According to DD-r2SCANH, H_O (site 2 of 3) in monoclinic strontium stannate (SrSnO₃) (space group P2₁/m, monoclinic) (site fraction 1/18) (remark: doubtful) has a calculated largest Eg near the Fermi energy of 2.759 eV. Experimentally, undoped SrSnO3 (Pnma) has a band gap of 3.9 eV (powder, 295 K, UV-Vis-NIR reflectance). At the DD-RSH-CAM level, orthorhombic indium aluminum nitride (In₃AlN₄) (space group Pmm2, orthorhombic) shows a calculated largest Eg near the Fermi energy of 1.360 eV and a calculated energy of the lowest unoccupied state relative to the highest occupied state of 1.360 eV. According to HSE06, Cl substituting for Te (8-fold site) in Tl4PbTe3 (space group I4/mcm) (1 in 12) has a calculated largest Eg near the Fermi energy of 0.572 eV and a calculated energy of the lowest unoccupied state relative to the highest occupied state of 0.000 eV. Measurements on undoped Tl4PbTe3 (tetragonal, I4/mcm) find a band gap of 0.19 eV (single crystal, ellipsometry / UV-vis diffuse reflectance). At the HSE06 level, V_P⁰ (site 1 of 2) in hexagonal In₃P₂As (space group P6₃mc, hexagonal) (36 atoms per supercell) (remark: doubtful: the moment doesn't fit the electron count, so bands are partly filled on this k-mesh) shows a calculated largest Eg near the Fermi energy of 0.527 eV, a calculated energy of the lowest unoccupied state relative to the highest occupied state of 0.000 eV, a net magnetic moment of the simulation cell (spin only) of 0.500 μB and a maximum local spin moment of 0.059 μB. According to r²SCAN, Hg_Te⁰ in monoclinic Hg₂Cd₂S₃Te (space group Pm, monoclinic) (32 atoms per supercell) has a calculated largest Eg near the Fermi energy of 0.498 eV and a calculated energy of the lowest unoccupied state relative to the highest occupied state of 0.498 eV. At the optB88-vdW level, orthorhombic sodium thallium iodide (Na₄TlI₅) (space group Immm, orthorhombic) shows a calculated largest Eg near the Fermi energy of 3.146 eV and a calculated energy of the lowest unoccupied state relative to the highest occupied state of 3.146 eV. According to HISS, monoclinic PbMgSSe (space group P2/m, monoclinic) has a calculated largest Eg near the Fermi energy of 1.425 eV and a calculated energy of the lowest unoccupied state relative to the highest occupied state of 1.425 eV. According to r²SCAN, orthorhombic copper metasilicate (CuSiO₃) (space group Pmma, orthorhombic) (remark: not the ground state) has a calculated largest Eg near the Fermi energy of 1.511 eV and a calculated energy of the lowest unoccupied state relative to the highest occupied state of 1.321 eV. Measurements on CuSiO3 (dehydrated dioptase, R-3) find a band gap of 3.52 eV (powder, 300 K, UV-VIS reflectance). At the LDA level, In_Sn in triclinic thallium tin trichloride (TlSnCl₃) (space group P-1, triclinic) (site fraction 1/6) shows a calculated largest Eg near the Fermi energy of 1.157 eV and a calculated energy of the lowest unoccupied state relative to the highest occupied state of 0.067 eV. At the OFR2 level, Ag substituting for Mg (site 1 of 3) in K2Mg3SiP4 (space group C2) (1 in 9) shows a calculated largest Eg near the Fermi energy of 1.224 eV and a calculated energy of the lowest unoccupied state relative to the highest occupied state of 0.000 eV. According to HSE06, a neutral Pb-on-Sn antisite (next to 6 Se) in Pb3Sn2Se4Te (space group Cm) (30-atom cell) has a calculated largest Eg near the Fermi energy of 0.662 eV and a calculated energy of the lowest unoccupied state relative to the highest occupied state of 0.662 eV. At the GGA-PBEsol level, Te substituting for Sc in wolframite-type ScTaO4 (space group P2/c) (1 in 8) shows a calculated largest Eg near the Fermi energy of 2.712 eV and a calculated energy of the lowest unoccupied state relative to the highest occupied state of 0.427 eV. At the HSE06 level, Ba2Al8SeS13 (space group P1) shows a calculated largest Eg near the Fermi energy of 3.995 eV and a calculated energy of the lowest unoccupied state relative to the highest occupied state of 3.995 eV. According to GW (G0W0 from HSE06), tetragonal rubidium magnesium zinc fluoride (Rb₂MgZnF₆) (space group P4/mmm, tetragonal) has a calculated largest Eg near the Fermi energy of 10.19 eV and a calculated energy of the lowest unoccupied state relative to the highest occupied state of 10.19 eV. At the r2SCAN+D3(BJ)-ATM level, Br_S (site 3 of 5) in monoclinic Zn₇MgS₅Se₃ (space group Cm, monoclinic) (site fraction 1/10) shows a calculated largest Eg near the Fermi energy of 2.310 eV and a calculated energy of the lowest unoccupied state relative to the highest occupied state of 0.000 eV. According to M06-SX, monoclinic Sn₃TiS₅Se₃ (space group Pm, monoclinic) has a calculated largest Eg near the Fermi energy of 0.600 eV and a calculated energy of the lowest unoccupied state relative to the highest occupied state of 0.600 eV. According to rVV10, monoclinic PtGeS₂Se (space group C2/m, monoclinic) has a calculated largest Eg near the Fermi energy of 0.640 eV and a calculated energy of the lowest unoccupied state relative to the highest occupied state of 0.640 eV. At the DD-r2SCANH level, O_N (site 3 of 8) in monoclinic scandium indium aluminum nitride (Sc₃InAl₄N₈) (space group Pm, monoclinic) (O doping level: 4.17%) shows a calculated largest Eg near the Fermi energy of 2.327 eV, a calculated energy of the lowest unoccupied state relative to the highest occupied state of 1.149 eV, a net magnetic moment of the simulation cell (spin only) of 0.998 μB and a maximum local spin moment of 0.258 μB. According to HSE06, La_Y in rhombohedral yttrium bismuth oxide (Y₃BiO₆) (space group R-3, rhombohedral) (site fraction 1/12) has a calculated largest Eg near the Fermi energy of 3.790 eV and a calculated energy of the lowest unoccupied state relative to the highest occupied state of 3.790 eV. At the mBJ level, tetragonal cadmium zinc telluride (Cd₃ZnTe₄) (space group I-42m, tetragonal) shows a calculated largest Eg near the Fermi energy of 1.851 eV and a calculated energy of the lowest unoccupied state relative to the highest occupied state of 1.851 eV. At the HSE06 level, Bi substituting for Te (site 6 of 6) in Be2HgZn3Te6 (space group Cm) (1 in 18) shows a calculated largest Eg near the Fermi energy of 1.382 eV and a calculated energy of the lowest unoccupied state relative to the highest occupied state of 0.000 eV. At the HSE06 level, Alᵢ⁰ in orthorhombic AlGa₆AsSb₆ (space group Imm2, orthorhombic) (28 atoms per supercell) shows a calculated largest Eg near the Fermi energy of 0.394 eV and a calculated energy of the lowest unoccupied state relative to the highest occupied state of 0.000 eV. According to HSE06, monoclinic calcium tin telluride (Ca₂SnTe₃) (space group C2/m, monoclinic) has a calculated largest Eg near the Fermi energy of 1.589 eV and a calculated energy of the lowest unoccupied state relative to the highest occupied state of 1.589 eV. At the DD-r2SCANH level, β-lithium orthotantalate shows a calculated largest Eg near the Fermi energy of 7.660 eV and a calculated energy of the lowest unoccupied state relative to the highest occupied state of 7.660 eV. As measured, it has a smallest direct gap of 4.85 eV (diffuse reflectance).